{"compound": "rhombohedral SnPbAg2Cl6", "space_group": "R3", "method": "LDA", "computed E_g [eV]": 2.63}
{"compound": "rhombohedral Hf2C", "space_group": "R-3m", "method": "HSE06", "computed E_g [eV]": 0.00}
{"compound": "rhombohedral InGa3AsBi3", "space_group": "R3m", "system": "lattice parameters set to InGa3AsSb3 values", "method": "HSE12", "computed E_g [eV]": 0.00}
{"compound": "Sr2Sb2O2S3", "space_group": "C2/m", "system": "-2.4% biaxial strain in the (001) plane", "method": "LDA", "computed E_g [eV]": 1.05, "experimental value": "unstrained Sr2Sb2O2S3 (P21/c): band gap = 2.44 eV (powder, diffuse reflectance)"}
{"compound": "cubic Cu3N", "space_group": "Pm-3m", "system": "biaxial ε_∥ = +1.6%, (110) plane", "method": "r2SCAN", "computed E_g [eV]": 0.19, "experimental value": "unstrained Cu3N (anti-ReO3, Pm-3m): optical gap = 1.92 eV (UV-vis absorption)"}
{"compound": "tetragonal Cu2SrBaS2F2", "space_group": "P4mm", "system": "+1.2% shear deformation between [110] and [001]", "method": "HSE06", "computed E_g [eV]": 2.90}
{"compound": "tetragonal Ga2Te5", "space_group": "I4/m", "method": "HSE06", "computed E_g [eV]": 1.63, "experimental value": "Ga2Te5 (I4/m): smallest direct gap = 1.36 eV (film, optical absorption corrected for scattering)"}
{"compound": "hexagonal ZnCuAs", "space_group": "P63mc", "system": "biaxial ε_∥ = +1.6%, (11-20) plane", "method": "LDA", "computed E_g [eV]": 0.00}
{"compound": "orthorhombic Hg2Pb5S6Se", "space_group": "Imm2", "method": "HSE06", "computed E_g [eV]": 1.27}
{"compound": "Ca4Zn", "space_group": "I4/m", "system": "on the lattice of Sr4Zn", "method": "HSEsol", "computed E_g [eV]": 0.00}
{"compound": "trigonal Al6P2AsSb3", "space_group": "P3m1", "system": "+3% biaxial strain in (11-20), no Poisson relaxation", "method": "HSE06", "computed E_g [eV]": 0.76}
{"compound": "tetragonal CuRuBa2N", "space_group": "P4/mmm", "method": "PBEsol+SOC", "computed E_g [eV]": 0.00}
{"compound": "trigonal Ni2SrAs2", "space_group": "P-3m1", "method": "AM05", "computed E_g [eV]": 0.00, "experimental value": "Ni2SrAs2 (I4/mmm): band gap = 0 eV (a metal, no gap)"}
{"compound": "ErHAt2", "space_group": "P63/mmc", "method": "HSE06+D3(BJ)", "remark": "doubtful", "computed E_g [eV]": 2.46}
{"compound": "tetragonal ZnRu3V2", "space_group": "P4/mmm", "system": "uniaxial strain ε = -2.4% along [001]", "method": "PBEsol+DMFT", "computed E_g [eV]": 0.00}
{"compound": "rhombohedral TaTe2H", "space_group": "R3m", "method": "r2SCAN+D3(BJ)", "computed E_g [eV]": 1.48}